Calculated properties

Q: What does HSEsol give for CrSiTe3 (chromium silicon tritelluride) (space group R-3, No. 148)?
A: The magnetic moment is 0.6 μB per atom.
Measurements on CrSiTe3 (R-3) find a saturation moment per atom of 0.6 μB (layered van der Waals honeycomb, single crystal, 2 K, isothermal magnetization).

Q: What does DFT (PBEsol) give for MgInPO5 (space group P2_1/c, No. 14)?
A: The electron effective mass m* is 0.46 m₀.

Q: What does SCAN give for In2GaAlP4 (space group Pm) (remark: doubtful: it includes the strain energy of another functional's geometry)?
A: The In3AlP4–Ga3AlP4 mixing energy (Amm2 endmembers as reference) is 19.76 meV atom⁻¹.

Q: What does DFT (LDA) give for an atomically thin sheet of ordered In0.5Ga0.5S (space group R3m, No. 160) (N = 2 layers) (remark: doubtful)?
A: The E_vac − E_VBM is 6.4 eV.